La2Ti2O7 (space group Cmc21), -2.25% biaxial strain in the (001) plane, other dimensions held
functional: DFT (PBE)
mean nearest-neighbour distance: 1.963 Å
minimum first-shell coordination distance d_min of La: 2.383 Å
longest La bond length in the first coordination shell: 2.811 Å

MgTe (space group F-43m)
functional: HSE06 hybrid DFT
computed band gap: 3.26 eV
experiment: band gap = 3.4 eV (zincblende, direct, low temperature)

Bi2Al4O9 (space group Pbam), +2% biaxial strain in the (001) plane
functional: HSE06@PBE
computed lowest direct band-gap energy E_dir: 4.100 eV

rutile GeO2, under biaxial strain of +1.5% in the (110) plane
functional: rigid-ion Morse (force field)
energy relative to the unstrained structure: 8.025 meV atom⁻¹
avg. in-plane stress (+ = tension): 8.881 GPa

orthorhombic Sn2PbBaO6 (space group Amm2), under biaxial strain of +2% in the (001) plane
functional: DFT (PBE)
longest Ba bond length in the first coordination shell: 3.076 Å
relative change in the (001) interplanar spacing: -1.216 %

alpha-CaF2
functional: DFT (PBE)
volume per atom: 13.9 Å³ per atom
experiment: volume = 13.58 Å³/atom (diffraction)

monoclinic HfO2 (space group C2/m), +1.6% equibiaxial strain in (100), other strain components zero
functional: DFT (PBE)
energy relative to the unstrained structure: 8.479 meV atom⁻¹
avg. in-plane stress (+ = tension): 5.908 GPa

hexagonal In3Ni4Au (space group P-6m2), pressure: 5 GPa
functional: DFT (PBEsol)
volume per atom: 15.6 Å³ per atom

trigonal VMn2Na3O8 (space group P-3m1)
functional: PBE+U
total magnetic moment per atom: 0.43 μ_B/atom

ScInO3 (space group C2/m)
functional: HSEsol
computed lowest direct band-gap energy E_dir: 4.267 eV

tetragonal TiHfSr2O6 (space group P4/mmm)
functional: DFT-LDA
formation energy: -3.66 eV atom⁻¹

rocksalt LuS
functional: PBE+D3(BJ)
density of electronic states g(E) within roughly 0.2 eV on either side of the Fermi level: 0.398 states/eV per atom
Fermi velocity averaged over the Fermi surface: 9.735 10⁵ m/s
G_VRH: 50.77 GPa
VRH Young's modulus: 132.7 GPa
C11: 297.6 GPa
C12: 22.94 GPa

trigonal TiMoTe4 (space group P-3m1)
functional: rev-vdW-DF2
formation energy: -0.37 eV atom⁻¹

Mn3Sn (space group P63/mmc), +1% biaxial strain in the (0001) plane
functional: DFT (PBE)
remark: doubtful
density of electronic states g(E) within roughly 0.2 eV on either side of the Fermi level: 0.816 states/eV per atom
spin polarisation near the Fermi level: -11.36 %

orthorhombic PdCoGe2 (space group Pmn2_1), uniaxial [100] strain of +3%
functional: DFT (PBEsol)
density of electronic states g(E) within roughly 0.2 eV on either side of the Fermi level: 0.334 states/eV per atom
energy relative to the unstrained structure: 1.971 meV atom⁻¹
σ (uniaxial, tension positive): 1.638 GPa

monoclinic Ge8Si7C (space group Cm), uniaxial [001] strain of -0.8%
functional: DFT-LDA
density of electronic states g(E) within roughly 0.4 eV on either side of the Fermi level: 0.082 states/eV per atom
energy relative to the unstrained structure: 0.542 meV atom⁻¹
σ (uniaxial, tension positive): -1.056 GPa

trigonal HgMgSe2 (space group P3m1)
functional: vdW-DF2
volume per atom: 31.2 Å³ per atom

tetragonal Nb2SnSrO6 (space group P4/mmm)
functional: DFT (PBEsol)
volume per atom: 13.2 Å³ per atom

monoclinic LiSbS2 (space group C2/c), uniaxial [010] strain of +0.8%
functional: SevenNet-0 (machine-learned potential)
energy relative to the unstrained structure: 0.114 meV atom⁻¹
σ (uniaxial, tension positive): 0.193 GPa

monoclinic Bi7Br3 (space group C2/m), pressure: 1 GPa
functional: DFT (PBEsol)
electronic DOS g(EF): 0.494 states/eV per atom

GeBi2Se4, 2D form
functional: DFT-LDA
remark: doubtful
electron work function: 5.04 eV

W3MoSe8 (space group Imm2), -2.25% biaxial strain in the (010) plane
functional: HSE06 hybrid DFT
computed lowest direct band-gap energy E_dir: 1.601 eV

rhombohedral Sb2Te3 (space group R-3m), pressure: 2 GPa
functional: PBE+D3(BJ)
computed band gap: 0.00 eV
experiment: Sb2Te3 (tetradymite, R-3m) at ambient pressure: band gap = 0.3 eV (298 K)

orthorhombic TiFe2O5 (space group Cmcm)
functional: PBE+U
lattice parameter along the a axis: 3.794 Å
b: 9.957 Å
unit cell dimension c: 9.979 Å
experiment: a = 3.73, b = 9.796, c = 9.98 Å (diffraction, on the paper's own axes)